| compound | space group | case | method | remark | result | expt. |
|---|---|---|---|---|---|---|
| ScKO2 | P6_3/mmc | - | PBEsol | - | static k value 17 | - |
| Na4Rb2KCsTe4 | I4mm | - | MACE-MPA-0 (machine-learned potential) | - | GH 8.48 GPa; modulus of elasticity (Hill average) 21.75 GPa; elastic tensor component C11 28.24 GPa; elastic tensor component C12 8.07 GPa; elastic tensor component C13 13.04 GPa; elastic tensor component C33 25.33 GPa | - |
| In2C3N6 | C2/m | +3% uniaxial strain along [100] | GW (G0W0 from r2SCAN) | - | calculated band-gap energy 2.6 eV | - |
| CdCa2O3 | P-3m1 | on the lattice of Ca2MgO3 | HSE06 | - | calculated band-gap energy 4.5 eV | - |
| Si2CGe | Pmm2 | -0.75% uniaxial strain along [010] | GFN1-xTB (tight binding) | - | V/N 17 Å³/atom | - |
| potassium tellurate (K2TeO4) | I-42m | - | LDA | - | GH 3.01 GPa; modulus of elasticity (Hill average) 8.62 GPa; elastic tensor component C11 34.52 GPa; elastic tensor component C12 23.17 GPa; elastic tensor component C13 18.44 GPa | - |
| AgCoIn2Bi2 | F222 | - | PBEsol+SOC | - | near-Fermi-level density of states (DOS, window half-width ≈ 0.2 eV) 0.742 states/eV per atom; maximum local spin moment 0.886 μB; magnitude of the largest atomic orbital magnetic moment 0.134 μB | - |
| Ga2MnS2Se2 | P1 | - | r2SCAN | - | hole effective mass mh* harmonically averaged over directions 0.495 m_0; maximum local spin moment 4.364 μB | - |
| CoAg5 | Cmmm | - | LDA | not the ground state | magnetic moment 0.2 μB/atom | - |
| In2MgGeN4 | I-42m | - | PBEsol | - | bulk modulus B 144 GPa | - |
| IrSr2 | Fm-3m | - | r2SCAN | - | bulk resistivity at room temperature 42 uOhm cm | - |
| ScMg2 | Cmcm | - | HSEsol | - | V/N 23 Å³/atom | - |
| AgSrO2 | C2/m | +2.4% uniaxial strain along [001] | r2SCAN+D3(BJ) | - | strain energy 2.365 meV/atom; uniaxial stress σ (positive in tension) 2.089 GPa | - |
| Zr2HfS2Se4 | P3m1 | - | PET-OMAD-S+D3(BJ) (machine-learned potential) | - | GH 32.60 GPa; modulus of elasticity (Hill average) 79.19 GPa; elastic tensor component C11 118.9 GPa; elastic tensor component C12 24.64 GPa; elastic tensor component C13 18.77 GPa; elastic tensor component C33 69.09 GPa | - |
| Ru5Nb | P-62m | - | HSE06 | - | elastic tensor component C33 588.3 GPa; elastic tensor component C44 169.8 GPa; Poisson's ratio νH in the Hill approximation 0.277; longitudinal acoustic velocity (polycrystalline average) 6.711 km s⁻¹; vt (polycrystal) 3.725 km s⁻¹; elastic-constant Debye temperature TD 513.5 K | - |
| tellurium dioxide (TeO2) | C2 | +3% biaxial strain in the (100) plane, other dimensions held | PBEsol | doubtful: it relaxed to a cell whose proportions differ from the given one's by over 8% | static k value 23 | unstrained TeO2 (P41212): static permittivity 23.4 (single crystal, 298 K) |
| GaAg2BSSe3 | P1 | - | PBEsol | doubtful | static k value 12 | - |
| Mo2Ru3Ag3 | Amm2 | - | r2SCAN | - | near-Fermi-level density of states (DOS, window half-width ≈ 0.2 eV) 0.643 states/eV per atom | - |
| Ca3ZnO4 | Pm-3m | - | AM05 | doubtful: the cell and its end members may not have kept one structure | CaO–ZnO mixing energy (Fm-3m endmembers as reference) 70.75 meV/atom | - |
| LaAgF4 | P4/mmm | - | PBEsol | - | elastic tensor component C33 93.89 GPa; elastic tensor component C44 11.79 GPa; Poisson's ratio νH in the Hill approximation 0.368; longitudinal acoustic velocity (polycrystalline average) 4.262 km s⁻¹; vt (polycrystal) 1.947 km s⁻¹; elastic-constant Debye temperature TD 261.5 K | - |
| BiMgK | P4/nmm | - | RS-DDH | - | calculated band-gap energy 1.1 eV | band gap 0.02 eV (single crystal, 5.2 K, scanning tunnelling spectroscopy) |
| Mo7Ta | P4/mmm | - | MACE-MPA-0 (machine-learned potential) | - | GH 109.2 GPa; modulus of elasticity (Hill average) 292.9 GPa; elastic tensor component C11 440.2 GPa; elastic tensor component C12 281.4 GPa; elastic tensor component C13 201.2 GPa; elastic tensor component C33 533.0 GPa | - |
| W5Mo2 | R-3m | on the lattice of Ti2W5 | OFR2 | - | near-Fermi-level density of states (DOS, window half-width ≈ 0.2 eV) 0.479 states/eV per atom | - |
| Pd2RbK3H4 | Amm2 | - | MACE-MPA-0 (machine-learned potential) | - | GH 8.10 GPa; modulus of elasticity (Hill average) 21.39 GPa; maximum zone-centre vibrational frequency of the computational cell 1706 1/cm; Rb2PdH2–K2PdH2 mixing energy (I4/mmm endmembers as reference) 3.113 meV/atom; Poisson's ratio νH in the Hill approximation 0.320; longitudinal acoustic velocity (polycrystalline average) 3.117 km s⁻¹ | - |
| ordered Mg0.25Cd0.75Te | Pmm2 | - | PET-OMat-S (machine-learned potential) | - | V/N 36 Å³/atom | - |
| PbThK2SeS3 | Pm | - | SG4 | - | calculated band-gap energy 1.8 eV | - |
| Al5P3BiSb | R3m | +1.8% shear strain between [1-100] and [0001] | HSE06 | - | strain energy 0.806 meV/atom; shear component of the stress tensor 0.589 GPa | - |
| ordered Ga0.5Al0.5N | R3m | +2.4% biaxial strain in the (0001) plane | DD-r2SCANH | - | calculated lowest direct bandgap 4.191 eV | - |
| purple plague (AuAl2) | Fm-3m | +2.4% biaxial strain in the (001) plane | r2SCAN | - | near-Fermi-level density of states (DOS, window half-width ≈ 0.2 eV) 0.295 states/eV per atom; mean magnitude of the group velocity on the Fermi surface 10.90 10⁵ m/s; strain energy 8.556 meV/atom; half-trace of the in-plane stress tensor (compression negative) 3.250 GPa | - |
| Cu6SnWSe4S4 | Imm2 | +2.4% biaxial strain in the (010) plane | PBEsol | - | lowest zone-center optical phonon frequency (negative if imaginary) 49.66 1/cm | - |
| MoPt2-type Ni2V | - | +1.6% biaxial strain in the (010) plane, other dimensions held | r2SCAN | - | mean distance to the closest neighbouring atom 2.519 Å; minimum distance from Ni to its nearest neighbors 2.515 Å; longest Ni–neighbour distance in the first coordination sphere 2.566 Å | - |
| CoPtCu10 | C2/m | at 6 GPa | PBEsol+DMFT | - | maximum dynamically screened moment of a d shell in the paramagnetic state 1.363 μB; largest instantaneous d-electron local moment 1.714 μB; quasiparticle mass enhancement factor m*/mb 3.337 | - |